First-principles data

- HfZrAu2Ga2 (space group P-6m2), (0001) surface: r2SCAN work function 3.03 eV
- Ta3Ru5B2 (space group P4/mbm): r2SCAN elongation of the equilibrium shape 1.03, flatness of the equilibrium shape 1, share of the equilibrium shape on its main form of face 35.3 %, mean surface energy of the equilibrium shape 3.15 J/m², formation energy of a 5 nm particle -0.260 eV per atom, sphericity of the equilibrium shape 0.97
- Cu2MgGeSe4 (space group I-42m): HSE06+D3 net magnetic moment 0.00 μB/atom
- pseudowollastonite-type SrGeO3 (space group C2/c): QSGW with the vertex band gap by QSGW with the vertex 7.77 eV, least direct gap by QSGW with the vertex 7.83 eV; vs measured: band gap = 5.2 eV (optical transmission); SrGeO3 (cubic perovskite, Pm-3m): smallest direct gap = 3.5 eV